Al$_2$GeO$_5$ (Pnma), keeping the Al$_2$SiO$_5$ lattice
functional: HSE06 hybrid DFT
theoretical band gap: 6.1 eV

Cu$_2$NCl (C2)
functional: PBE+D3
volume: 16 Å³ per atom

zinc-blende ZnS (F$\bar{4}$3m), (111) in-plane biaxial strain of +2%, no out-of-plane cell relaxation
functional: DFT (PBE)
remark: without LO-TO splitting
top optical phonon: 247 cm⁻¹
experiment: unstrained ZnS (F-43m): highest zone-centre phonon = 276.9 cm⁻¹ (inelastic neutron scattering at room temperature)

cuprite (Cu$_2$O)
functional: RPBE
volume: 14 Å³ per atom
experiment: volume = 12.96 Å³/atom (diffraction)